HSE06@PBE gives rock-salt strontium selenide (space group Fm-3m) a calculated minimum direct band gap of 3.791 eV. Experimentally, it has a smallest direct gap of 4.47 eV (NaCl type, single crystal, 2 K, direct gap at X point).
mBJ predicts that Cu2ScAlO4 (space group C2/m) (+0.5% uniaxial strain along [010]) has a calculated minimum direct band gap of 2.220 eV.
PBE0@PBE predicts that rhombohedral Ba2BiTaO6 has a calculated minimum direct band gap of 4.385 eV. In the lab, Ba2BiTaO6 (R-3) shows a band gap of 3.2 eV (film, 40 nm, optical absorption).
PBE0@PBE gives a sheet of W2MoS3Se3 a calculated minimum direct band gap of 2.886 eV.
HSE gives ZnCdB4H16 (space group Cmm2) a calculated minimum direct band gap of 5.023 eV.
GGA-PBE predicts that InSb (space group P63mc) (on the lattice of GaSb) has a calculated minimum direct band gap of 0.498 eV. In experiments on unstrained InSb (cubic, F-43m), the band gap is 0.18 eV (300 K).
PBE+D3 gives Mg4NSbCl2 (space group I-4m2) a calculated minimum direct band gap of 0.715 eV.
GGA-PBEsol predicts that dolomite-type BaB2SnO6 (using the SrB2SnO6 cell parameters) has a calculated minimum direct band gap of 4.438 eV.
HSE gives PbHgSeTe (space group P6_3mc) ((0001)-plane biaxial strain: +0.8%) a calculated minimum direct band gap of 0.970 eV.
GGA-PBE gives Rb2TaNbO6 (space group Fm-3m) (at a pressure of 2.5 GPa) a calculated minimum direct band gap of 1.872 eV.
GGA-PBEsol gives Mg3ZnGe2Si2N8 (space group P1) a calculated minimum direct band gap of 3.303 eV.
GW (G0W0@PBE) predicts that AlBN2 (space group P-4m2) (+2.4% shear strain between [100] and [001]) has a calculated minimum direct band gap of 4.504 eV.
HSE06@PBE predicts that chalcopyrite silver aluminium telluride (+2.25% equibiaxial strain in (001), other strain components zero) has a calculated minimum direct band gap of 1.678 eV. Measurements on unstrained AgAlTe2 (I-42d) find a band gap of 2.27 eV.
HSE predicts that Ca3GeO (space group Pm-3m) (on the lattice of Ca3PbO) has a calculated minimum direct band gap of 0.650 eV. Measurements on Ca3GeO (Imma) find an optical gap of 0.8 eV (from a Tauc plot for a direct gap, at room temperature, by diffuse reflectance, on a pressed powder).
GW (G0W0@PBE) gives wurtzite BP (space group P63mc) (+3% uniaxial strain along [11-20], other dimensions held) a calculated minimum direct band gap of 3.209 eV. As measured, BP (F-43m) has a smallest direct gap of 4.25 eV (film, photo- and electroreflectance).
GGA-PBEsol predicts that 27R-silicon carbide has a calculated minimum direct band gap of 3.070 eV. In experiments on SiC (3C, F-43m), the smallest direct gap is 6.0 eV (298 K).